At the r²SCAN+rVV10 level, a sheet of GeBiSbTe4 (biaxial strain ε∥ = +1%) (remark: doubtful: it includes the strain energy of another functional's geometry) shows a strain-induced change in total energy of 5.132 meV per atom.
At the GGA-PBEsol level, Mo<sub>3</sub>Nb in P2/m shows a frequency of the lowest Γ-point optical mode (negative values denote imaginary frequencies) of 180.3 cm-1.
At the GGA-PBE level, TiZrPb<sub>2</sub>O<sub>6</sub> in Pmm2 (-1.2% equibiaxial strain in (010)) (remark: doubtful) shows a CBM effective mass of 1.13 m0.
At the GGA-PBEsol level, Co<sub>3</sub>Pt<sub>2</sub>PdO<sub>6</sub> in C2/m (P = 4 GPa) shows a D(E) averaged from about 0.4 eV below to about 0.4 eV above E<sub>F</sub> of 0.278 states/eV per atom.
At the GGA-PBEsol level, LaKSiS<sub>4</sub> in P2<sub>1</sub>/m (+2.4% equibiaxial strain in (001)) shows a CBM effective mass of 1.40 m0.
According to GGA-PBEsol, HfNbCN in P4/mmm has a formation energy per atom of -1.3 eV per atom.
According to GGA-PBE, TiZrHf<sub>2</sub>O<sub>8</sub> in Pmm2 (-2% equibiaxial strain in (001)) has a hole conductivity effective mass (directional harmonic mean) of 3.106 m0, a strain-induced change in total energy of 5.254 meV per atom and a mean in-plane stress (negative in compression) of -2.041 GPa.
At the GGA-PBEsol level, Cd2ZnSe3 in P3m1 (+0.75% biaxial strain in the (11-20) plane) shows a cell volume per atom of 26 Å³/atom.
At the GGA-PBE level, a free-standing 2D crystal of WS<sub>2</sub> shows an ionisation energy of 5.7 eV.
According to PBE+U, FeLi<sub>2</sub>BO<sub>4</sub> in Pc has a total magnetic moment per atom of 0.0 μB/atom.
At the r²SCAN level, Hf<sub>2</sub>CN in P4/mmm shows a frequency of the lowest Γ-point optical mode (negative values denote imaginary frequencies) of 157.2 cm-1.
At the GGA-PBEsol level, ZnHfSi2O7 in C2 (remark: without LO-TO splitting) shows a highest optical phonon frequency at Γ of 1119 cm-1.
According to GGA-PBEsol, SbRuO3 in R3c has a formation energy per atom of -0.9 eV per atom.
At the SCAN level, PtTaTe<sub>4</sub> in P2/m shows a D(E) averaged from about 0.2 eV below to about 0.2 eV above E<sub>F</sub> of 0.555 states/eV per atom.
At the PBEsol+D3 level, NaClF2 in R-3m shows a formation energy per atom of -1.6 eV per atom.
Experimentally, ScLaO3 (Pnma) has a band gap of 6.0 eV (onset of optical conductivity). At the B3LYP level, ScLaO<sub>3</sub> in P3m1 shows a computed min. direct gap of 5.545 eV.
At the GGA-PBE level, α-Ti in P6<sub>3</sub>/mmc (+1% equibiaxial strain in (0001)) (remark: without LO-TO splitting) shows a highest optical phonon frequency at Γ of 189 cm-1.
At the HSE06@PBE level, a sheet of Al2SeS (remark: doubtful) shows an ionisation energy of 6.5 eV.
According to PBE+D4, CuAgCl2 in P-4m2 (at 4 GPa) (remark: without LO-TO splitting) has a highest optical phonon frequency at Γ of 281 cm-1.
According to PET-MAD-S 1.6 (machine-learned potential), Pb4Te3S in Cmmm has a formation energy per atom of -0.3 eV per atom.
At the PBE+D3 level, Al<sub>4</sub>Ba in I4/mmm (+3% equibiaxial strain in (001)) shows a cell volume per atom of 24 Å³/atom.
According to SevenNet-l3i5 (machine-learned potential), Zr<sub>3</sub>HfO<sub>8</sub> in Pmm2 (+1.5% equibiaxial strain in (010)) has a strain-induced change in total energy of 3.447 meV per atom and a mean in-plane stress (negative in compression) of 3.028 GPa.
At the GGA-PBE level, Zr2Co21C6 in Fm-3m shows a largest on-site spin moment of 1.570 μB.
In the lab, unstrained Ga (Cmce) shows a band gap of 0 eV (a metal, no gap). At the GGA-PBE level, Ga in Cmce (+1.2% equibiaxial strain in (100)) shows a computed band gap E<sub>g</sub> of 0.0 eV.
At the EAM (force field) level, AgCuAl2 in P4mm (+3% uniaxial strain along [100]) shows a cell volume per atom of 16 Å³/atom.
At the GGA-PBE level, NiCu2 in I4/mmm (+1.6% biaxial strain in the (001) plane) shows a unit-cell edge length a of 2.579 Å, a c of 10.49 Å, a crystal density of 8.843 g/cm3, a mean nearest-neighbour distance of 2.509 Å, a distance from nickel to the closest atom in its first coordination shell of 2.509 Å and a longest center-to-vertex distance in the Ni coordination polyhedron of 2.579 Å.
At the PBE+D3(BJ) level, MoVS4 in P-6m2 shows a cell volume per atom of 17 Å³/atom.
According to PET-OMat-S (machine-learned potential), μ-Co<sub>7</sub>Nb<sub>6</sub> (+1% equibiaxial strain in (0001)) has a strain-induced change in total energy of 3.046 meV per atom and a mean in-plane stress (negative in compression) of 3.463 GPa.
At the PBE+U level, VBa<sub>2</sub>O<sub>3</sub>F in P4/nmm shows a largest on-site spin moment of 1.870 μB.
According to PBE+D3(BJ), Hf<sub>2</sub>S<sub>3</sub>Se in Cm has a computed band gap E<sub>g</sub> of 0.2 eV.
At the GGA-PBEsol level, V<sub>2</sub>TiHfO<sub>8</sub> in P2 (P = 4.5 GPa) shows a longest center-to-vertex distance in the V coordination polyhedron of 1.958 Å and a volume change of -2.343 %.
According to GGA-PBE, FeCoPtNi in Pmmm (at 1.5 GPa) has a D(E) averaged from about 0.2 eV below to about 0.2 eV above E<sub>F</sub> of 0.673 states/eV per atom, a spin polarisation of the electronic states near the Fermi level of -52.48 % and a largest on-site spin moment of 2.881 μB.